formula	space group	system	functional	remark	result	experimental value
tetragonal HfTiC2	P4/mmm	-	PET-MAD-S 1.6 (machine-learned potential)	without LO-TO splitting	top optical phonon 640 cm⁻¹	-
rhombohedral InBN2	R3m	-	PET-MAD-S 1.6 (machine-learned potential)	-	elastic constant C11 -102.8 GPa; elastic constant C12 472.5 GPa; elastic constant C13 121.8 GPa; elastic constant C33 555.3 GPa; elastic constant C44 49.28 GPa	-
rock-salt PbSe	Fm-3m	-	PBEsol	-	volume 29.0 Å³ per atom	volume = 28.71 Å³/atom (diffraction)
Bi3SbS6	-	sheet	PW91	doubtful	ionization potential 6.03 eV	-
monoclinic Cs2RbVO3	P21/c	-	r²SCAN	-	net moment 0.00 μB per atom	-
purple plague (AuAl2)	Fm-3m	-	MS2	-	volume 18.1 Å³ per atom	volume = 18.00 Å³/atom (diffraction)
trigonal Al2NP	P3m1	(10-10)-plane biaxial strain: +2.4%, cell clamped out of plane	PBEsol	without LO-TO splitting	top optical phonon 603 cm⁻¹	-
tetragonal BaMg4	I4/mmm	-	PBEsol	-	density 2.515 g/cm³; mean distance to the nearest neighbour 3.165 Å; lattice constant a 4.767 Å; lattice constant c 13.63 Å; mean distance from the Mg site to its first shell of neighbours 3.044 Å	-
chair graphane (CH)	-	sheared by +1.5% between the [11-20] and [1-100] axes	PBE+D3(BJ)	-	mean distance to the nearest neighbour 1.109 Å; shortest distance from C to its first shell of neighbours 1.109 Å; longest distance from C to its first shell of neighbours 1.109 Å	-
orthorhombic Sc3InN4	Pmmm	-	PET-MAD-S 1.6 (machine-learned potential)	-	bulk modulus 193 GPa	-
tetragonal EuSi2 (europium disilicide)	I41/amd	-	revPBE	doubtful	density of states within about 0.2 eV of the Fermi level 0.567 states/eV per atom; spin polarisation near the Fermi level 51.95 %	-
LiNbO3-type magnesium metasilicate	-	uniaxial [0001] strain of +3%, laterally clamped	PBE	-	energy relative to the unstrained cell 8.045 meV/atom; uniaxial stress, positive in tension 10.12 GPa	-
trigonal HfSSe	P3m1	biaxially strained by +3% in the (0001) plane	LDA	-	volume 23.1 Å³ per atom	-
hexagonal Au3Cu3Sn2	P-6m2	-	MACE-MPA-0 (machine-learned potential)	-	elastic constant C44 28.35 GPa	-
orthorhombic Ge3SO6	Cmcm	-	LDA	doubtful	hole mass (harmonic mean over directions) 2.999 m_e	-
MgAgAs-type LuPtSb	-	-	CHGNet 0.3.0 (machine-learned potential)	without LO-TO splitting	top optical phonon 110 cm⁻¹	-
CdZn3S3Se	R3m	+1% biaxial strain in the (0001) plane	HSE06@PBE	-	theoretical band gap 2.45 eV	-
trigonal MoReS4	P-3m1	4 GPa	PBE+D3(BJ)	-	lattice constant a 3.096 Å; lattice constant c 23.13 Å; density 7.098 g/cm³; mean distance to the nearest neighbour 2.385 Å; shortest distance from Re to its first shell of neighbours 2.376 Å; longest distance from Re to its first shell of neighbours 2.404 Å	-
tetragonal Mn2Fe2PtNi5	P4mm	+0.5% [001] uniaxial strain	RPBE	-	density of states within about 0.2 eV of the Fermi level 0.977 states/eV per atom; spin polarisation near the Fermi level -47.00 %; largest spin moment on one atom 3.467 μB	-
diamond cubic Si	Fd-3m	-	GFN1-xTB (tight binding)	-	Vickers hardness (empirical estimate) 7.093 GPa; longitudinal speed of sound in a polycrystal 8.314 km/s; transverse speed of sound in a polycrystal 4.706 km/s; elastic Debye temperature 556.2 K	microindentation hardness = 1150 kgf/mm², or 11.28 GPa, longitudinal speed of sound = 9 km/s (293 K), transverse speed of sound = 5.35 km/s (298 K, isotropic average from elastic moduli), Debye temperature = 658 K (value at 0 K)
CdHgZnTe3	Imm2	-	LDA	doubtful: the gap is so narrow that the bands may be crossed or inverted	theoretical band gap 0.08 eV	-
2H-molybdenum diselenide	-	1 GPa	rev-vdW-DF2	-	elastic constant C33 66.95 GPa; elastic constant C44 21.45 GPa	MoSe2 (P63/mmc) at ambient pressure: C33 = 54.9 GPa (femtosecond pump-probe), C44 = 18.8 GPa (single crystal, micro-Brillouin light scattering)
ZrTi7N8	C2/m	+1% biaxial strain in the (001) plane	vdW-DF-C09	-	density of states within about 0.4 eV of the Fermi level 0.397 states/eV per atom	-
monoclinic GeSiO4	P21	-	HSEsol	-	theoretical band gap 6.01 eV	-
Si2GeSn	R3m	-1.5% uniaxial strain along [11-20]	CHGNet 0.3.0 (machine-learned potential)	doubtful: it relaxed to a cell whose proportions differ from the given one's by over 8%	energy relative to the unstrained cell 0.396 meV/atom; uniaxial stress, positive in tension -0.246 GPa	-
GeSe (germanium monoselenide)	-	nanosheet, uniaxial strain of +1.5% parallel to the shortest primitive vector	PBEsol	-	transverse strain in the plane -1.111 %	-
rhombohedral CuNbO3	R-3c	-2% [11-20] uniaxial strain	PBE	-	theoretical smallest direct gap 0.390 eV	unstrained CuNbO3 (C2/m): smallest direct gap = 2.09 eV (powder, diffuse reflectance)
tetragonal TiSiGeNbO8	I-4m2	-	PBEsol	-	density of states within about 0.4 eV of the Fermi level 0.294 states/eV per atom; spin polarisation near the Fermi level 65.60 %; largest spin moment on one atom 0.589 μB	-
orthorhombic Ti2Nb2CoRu3	Fmmm	biaxially strained by -1.5% in the (100) plane	PBEsol	doubtful	longest distance from Nb to its first shell of neighbours 2.661 Å; strain normal to the (100) plane 2.277 %	-
orthorhombic Cu2CoSnSe4 (copper cobalt tin selenide)	Fmm2	-3% [001] uniaxial strain	PBEsol	-	longest distance from Sn to its first shell of neighbours 2.638 Å; mean transverse strain 1.188 %	-
YScNb2O8	P2	+1.5% biaxial strain in the (001) plane, other dimensions held	PBEsol	-	mean electron mass 2.70 electron masses	-
rhombohedral LaGa2BO6	R32	-	PBE	doubtful	hole mass (harmonic mean over directions) 1.775 m_e	-